Computed values

- NaMoClF3 [Cc]: r2SCAN meta-GGA volume 15 Å³/atom
- CaHg2Tl [Fm-3m]: r2SCAN meta-GGA volume 26 Å³/atom
- TlVO3 [Cm]: r2SCAN meta-GGA volume 16 Å³/atom
- Sc3P2 [Pnma]: r2SCAN meta-GGA volume 19 Å³/atom
- PbCa2 [Pnma]: DFT (PBE) volume 33 Å³/atom
- Ti2Al2O7 [Cm]: r2SCAN meta-GGA volume 11 Å³/atom
- Ti2H [Pn-3m]: r2SCAN meta-GGA volume 13 Å³/atom
- Cs5Te3 [I4/m]: r²SCAN+rVV10 volume 48 Å³/atom
- Ir5Mg2SiB2 [P4/mbm]: DFT (PBE) volume 13 Å³/atom; vs experimental value: volume = 12.56 Å³/atom (diffraction)
- BaCN2 [I4/mcm]: r²SCAN+rVV10 volume 16 Å³/atom
- Rb2CO3 [Pnma]: r²SCAN+rVV10 volume 17 Å³/atom; vs experimental value: volume = 19.13 Å³/atom (diffraction)
- AlZn2CsTe4 [P2]: DFT (PBE) volume 41 Å³/atom